{"compound": "α-Ga2O3", "space_group": "R-3c, #167", "method": "PBEsol", "a-axis lattice constant [Å]": 5.005, "lattice constant c [Å]": 13.45, "mass per unit volume [g/cm³]": 6.400, "average nearest-neighbor distance ⟨d_NN⟩ [Å]": 1.932, "shortest interatomic distance [Å]": 1.932, "expt.": "a = 4.983, c = 13.433 Å, density 6.44 g/cm³ (α, X-ray density)"}
{"compound": "3R-AgInO2", "method": "PBEsol", "a-axis lattice constant [Å]": 3.283, "lattice constant c [Å]": 18.81, "mass per unit volume [g/cm³]": 7.225, "average nearest-neighbor distance ⟨d_NN⟩ [Å]": 2.091, "average nearest-neighbor distance around In (CN = 6) [Å]": 2.179, "expt.": "a = 3.276, c = 18.875 Å (3-layer polytype, powder X-ray diffraction)"}
{"compound": "LaPd2Sb2", "space_group": "P4/nmm, #129", "method": "LDA", "a-axis lattice constant [Å]": 4.619, "lattice constant c [Å]": 10.25, "mass per unit volume [g/cm³]": 9.044, "average nearest-neighbor distance ⟨d_NN⟩ [Å]": 2.758, "shortest interatomic distance [Å]": 2.558, "expt.": "a = 4.568, c = 10.266 Å (polycrystal)"}
{"compound": "Cd3SeTe2", "space_group": "C2, #5", "method": "r2SCAN", "a-axis lattice constant [Å]": 7.607, "cell parameter along the b axis [Å]": 4.527, "lattice constant c [Å]": 10.26}
{"compound": "ordered Al0.5Ga0.5N", "space_group": "P3m1, #156", "system": "Zn substituting for Ga (ZnGa), site fraction 1/9", "method": "r2SCAN", "a-axis lattice constant [Å]": 3.142, "lattice constant c [Å]": 5.122, "mean distance between the dopant and its 4 nearest neighbours [Å]": 2.005, "ΔV_atom/V_atom [%]": 0.289}
{"compound": "MnSe", "space_group": "R-3m, #166", "system": "I substituting for Se (ISe), site fraction 1/14", "method": "PBEsol", "a-axis lattice constant [Å]": 3.755, "lattice constant c [Å]": 9.223, "mean distance between the dopant and its 6 nearest neighbours [Å]": 2.944, "ΔV_atom/V_atom [%]": 0.990}
{"compound": "SnSi5C6", "space_group": "Cm", "system": "B substituting for Si (site 3 of 5), 1 in 10", "method": "PBEsol", "a-axis lattice constant [Å]": 16.33, "cell parameter along the b axis [Å]": 3.099, "lattice constant c [Å]": 5.165, "mean distance between the dopant and its 4 nearest neighbours [Å]": 1.747, "ΔV_atom/V_atom [%]": -2.914}
{"compound": "Chevrel-phase Mo6InSe8", "system": "Br substituting for Se (BrSe) (3-fold site), site fraction 1/16", "method": "PBEsol", "a-axis lattice constant [Å]": 9.440, "lattice constant c [Å]": 11.95, "mean distance between the dopant and its 3 nearest neighbours [Å]": 2.549, "ΔV_atom/V_atom [%]": 0.783}